Computed values

Crystal; Symmetry; Theory; Remark; Result; experimental value
BaAg2SiTe4; I-42m, no. 121; r²SCAN+rVV10; -; computed E_g (direct) 0.23 eV; -
nitryl fluoride; Cc, no. 9; HSE06; -; computed E_g (direct) 6.94 eV; -
AcOI; P4/nmm; HSE06; -; "computed E_g (direct) 4.81 eV; computed energy gap including spin-orbit interaction 4.42 eV"; -
lutetium carbide Lu4C3; I-43d, no. 220; HSE06; -; "computed E_g (direct) 1.26 eV; calculated density 10.95 g cm⁻³"; -
rubidium molybdenum oxide RbMo2O4; P1, no. 1; r²SCAN; -; computed E_g (direct) 0.72 eV; -
NaScTi2O6; Pmc21; PBE0; -; "computed E_g (direct) 5.35 eV; calculated density 4.16 g cm⁻³; formation energy with respect to competing phases 15 meV/atom"; -
As2Te2Se; P21/c; HSE06; -; computed E_g (direct) 1.42 eV; -
potassium copper sulfide KCuS2; C2/c, no. 15; HSE06; -; computed E_g (direct) 2.10 eV; -
InSb2S4I; C2/m, no. 12; HSE06; -; "computed E_g (direct) 1.54 eV; computed energy gap including spin-orbit interaction 1.29 eV"; -
ordered CdSe0.25S0.75; I-42m, no. 121; HSE06; -; computed E_g (direct) 1.93 eV; -
ordered WSe1.5S0.5; P6_3/mmc, no. 194; HSE06; -; computed E_g (direct) 1.78 eV; -
ordered ZnSnSb1.5P0.5; C2, no. 5; HSE06; -; "computed E_g (direct) 0.64 eV; computed energy gap including spin-orbit interaction 0.48 eV"; -
strontium manganese bismuth hydride SrMnBiH; P4/nmm, no. 129; HSE06; -; "computed E_g (direct) 1.35 eV; calculated density 6.33 g cm⁻³; formation energy with respect to competing phases -119 meV/atom"; -
cesium telluride Cs2Te3; Cmc2_1, no. 36; r²SCAN; -; computed E_g (direct) 0.92 eV; -
CdSiAs2; P-4m2; HSE06; -; computed E_g (direct) 0.31 eV; CdSiAs2 (I-42d): band gap 1.55 eV
LuSbTe3; R-3m, no. 166; HSE06; -; computed E_g (direct) 1.07 eV; -
TmAgPo2; P-3m1, no. 164; HSE06; 4f levels left out; computed E_g (direct) 1.48 eV; -
silver perrhenate; I4_1/a, no. 88; HSE06; -; "computed E_g (direct) 3.57 eV; computed energy gap including spin-orbit interaction 3.35 eV"; -
zinc beryllium selenide Zn2BeSe3; Cmc2_1, no. 36; r²SCAN+rVV10; -; computed E_g (direct) 2.73 eV; -
Cs2YAuBi2; Ibam; HSE06; -; "computed E_g (direct) 1.50 eV; computed energy gap including spin-orbit interaction 1.34 eV"; -
BaMgTe2O7; Ama2; HSE06; -; computed E_g (direct) 3.89 eV; -
Te7Se2; P2/c, no. 13; HSE06; -; computed E_g (direct) 1.32 eV; -
lanthanum scandate; Imma, no. 74; HSE06; -; "computed E_g (direct) 5.57 eV; computed energy gap including spin-orbit interaction 5.57 eV"; LaScO3 (Pnma): band gap 6.0 eV (onset of optical conductivity)
cesium platinum hafnium telluride Cs2Pt3HfTe6; R-3m, no. 166; HSE06; -; computed E_g (direct) 1.39 eV; -
RaBeSiS4; I222; HSE06; -; computed E_g (direct) 4.55 eV; -
BAsSe3; C2/m; HSE06; -; computed E_g (direct) 1.15 eV; -
cesium lead germanide Cs2PbGe; I-42d, no. 122; r²SCANh; -; "computed E_g (direct) 1.31 eV; computed energy gap including spin-orbit interaction 1.22 eV; calculated density 5.17 g cm⁻³; formation energy with respect to competing phases 18 meV/atom"; -
Zn2Sb3As; P21/c; HSE06; -; computed E_g (direct) 0.59 eV; -
indium monosulfide; Pbca, no. 61; HSE06; -; computed E_g (direct) 2.65 eV; InS (β, orthorhombic): smallest direct gap 2.58 eV
BeCN2; Cmc2_1, no. 36; HSE06; -; "computed E_g (direct) 3.51 eV; calculated density 2.71 g cm⁻³; formation energy with respect to competing phases -53 meV/atom"; -
Suzuki-type Li6MgCl8; Fm-3m; HSE06; -; "computed E_g (direct) 7.50 eV; calculated density 2.13 g cm⁻³; formation energy with respect to competing phases 17 meV/atom"; -
BeAsP; Pna2_1, no. 33; HSE06; -; "computed E_g (direct) 2.35 eV; calculated density 3.56 g cm⁻³; formation energy with respect to competing phases 28 meV/atom"; -